Calculated properties

crystal & symmetry & system & method & remark & volume [Å³ per atom] & measured \\
\hline
orthorhombic Al2Sn2Se3S & Fmm2, No. 42 & uniaxial [010] strain of -1.5% & HSE06 & - & 25.8 & - \\
orthorhombic SBr & Aea2, No. 41 & external pressure of 2 GPa & rVV10 & doubtful: it relaxed to a cell whose proportions differ from the given one's by over 8% & 25.4 & SBr (Aea2) at ambient pressure: volume 30.02 Å³/atom (diffraction) \\